compound & symmetry & system & lab value & method & remark & result \\
\hline
tetragonal AgCu2SbTe4 & I-42m, #121 & (102) surface & - & r²SCAN+rVV10 & - & WF 5.2 eV \\
CaPd7 & Fm-3m & - & - & MS2 & - & cell volume per atom 15 Å3/atom \\
Cd2Ge2Sb3N & C2 & (201) surface & - & PBEsol & - & E_surf 0.5 J/m^2 \\
β-lithium orthophosphate & Pmn2_1, #31 & - & - & r2SCAN & - & incompressibility 77 GPa \\
TiTaN & P3m1 & (01-11) surface & - & r2SCAN & - & E_surf 2.2 J/m^2 \\
triclinic Ti15VO24 & P1, #1 & - & - & r2SCAN & - & ΔH_f -3.1 eV/atom \\
orthorhombic MnFeGaO4 & Imma, #74 & transition: Curie & MnFeGaO4 (spinel, Fd-3m): Curie temperature 223 K & r²SCAN fit to orders, Monte Carlo & - & T_C from J_ij fitted to energies of spin configurations 470 K \\
TeCl & C2/m & - & - & rev-vdW-DF2 & - & total magnetic moment per atom 0.0 μB/atom \\
GdScSi & I4/mmm & - & - & r2SCAN & - & density 5.49 g/cm3; decomposition energy (negative if stable) -37 meV per atom; cohesive energy of the solid 4.97 eV/atom; D(E_F) 0.45 per eV per atom \\
monoclinic nickel tungsten oxide & - & transition: Néel & Curie-Weiss temperature -106 K (along a, by magnetic susceptibility, on a single crystal) & HSE06 fit to orders & - & mean-field Néel temperature T_N from HSE06 energy mapping 43 K; Curie-Weiss temperature from HSE06 energy mapping -18 K; width of the magnon spectrum from mapping HSE06 energies of magnetic orders onto a spin model 16 meV; spin-wave velocity (HSE06, total-energy mapping) 6.1 km s⁻¹ \\
monoclinic Sr2MnMoO6 & P2_1/c, #14 & - & - & r²SCAN+U & - & total magnetic moment per atom 0.0 μB/atom \\
tetragonal FeCuZn & P4/nmm, #129 & (110) surface & - & r2SCAN & - & WF 4.8 eV \\
cubic CuAlCr4S8 & F-43m, #216 & - & - & r2SCAN & - & density 3.76 g/cm3; decomposition energy (negative if stable) -35 meV per atom; cohesive energy of the solid 4.29 eV/atom \\
orthorhombic Co3Ga2Ge2 & Immm, #71 & - & - & r2SCAN & - & shear elastic modulus 76 GPa; modulus of elasticity 196 GPa \\
hexagonal Pt3In2 & P6_3/mmc, #194 & - & - & r2SCAN & - & total magnetic moment per atom 0.0 μB/atom \\
monoclinic LaNb7O12 & P2_1/c, #14 & - & - & GW (G0W0 from HSE06) & - & calculated E_g 1.2 eV \\
orthorhombic Al4SiC4 & Pnma, #62 & (100) surface & - & r2SCAN & may be polar & E_surf 2.1 J/m^2 \\
pyrochlore cadmium niobate & - & - & - & HSE06 & - & calculated E_g 3.5 eV \\
tetragonal LaNb4O6 & P4/mmm, #123 & - & - & r2SCAN & - & density 7.20 g/cm3; decomposition energy (negative if stable) 81 meV per atom; cohesive energy of the solid 6.89 eV/atom; D(E_F) 0.38 per eV per atom \\
triclinic Na4WO5 & P-1, #2 & - & - & HSE06 & - & calculated E_g 5.0 eV \\
hexagonal Ba4OCl6 (barium oxide chloride) & P6_3mc, #186 & - & density 3.98 g/cm³ (single crystal, directly measured density, direct density measurement) & HSE06 & - & calculated direct band gap 6.06 eV; density 3.89 g/cm3; decomposition energy (negative if stable) -29 meV per atom \\
zinc-blende CdS & F-43m & - & band gap 2.42 eV (sphalerite, 298 K), density 4.82 g/cm³ (cubic) & HSEsol & - & calculated direct band gap 2.03 eV; density 4.87 g/cm3; decomposition energy (negative if stable) -411 meV per atom \\
rhombohedral BaSr2(PO4)2 & R-3m, #166 & - & - & G0W0 with the Bethe-Salpeter equation (from r²SCAN) & estimated for the indirect exciton, with the direct one at 7.96 eV & calculated optical band gap (G0W0-BSE) 7.78 eV \\
cubic Eu3Ir4Ge4 & I-43m, #217 & - & - & r2SCAN & - & ΔH_f -0.8 eV/atom \\
tetragonal Mg2PdAg & P4/mmm, #123 & - & - & derived from r²SCAN and from the RPA on formation and cohesion (on r²SCAN's orbitals) & - & discrepancy in energy of formation between the random-phase approximation and the exchange-correlation functional 0.005 eV/atom \\
tetragonal PdSbO4 & I4_1md, #109 & - & - & r²SCAN+rVV10 & - & total magnetic moment per atom 0.2 μB/atom \\
tetragonal ordered AlAs0.5P0.5 & P-4m2, #115 & - & - & HSE06 & - & calculated E_g 1.9 eV \\
monoclinic Zn2As2O7 (zinc pyroarsenate) & C2/c, #15 & - & - & GW (G0W0 from r²SCAN) & - & calculated E_g 5.2 eV \\
hexagonal caesium magnesium chloride & - & - & - & r2SCAN & - & cell volume per atom 29 Å3/atom \\
LaRhHg & Cmcm & (131) surface & - & r2SCAN & - & E_surf 0.8 J/m^2 \\
Tl2BaO2 & R-3m & - & - & r2SCAN & - & density 8.32 g/cm3; decomposition energy (negative if stable) 17 meV per atom; cohesive energy of the solid 3.89 eV/atom \\
SnMo6Se8 Chevrel phase & - & - & - & PBEsol & - & incompressibility 71 GPa \\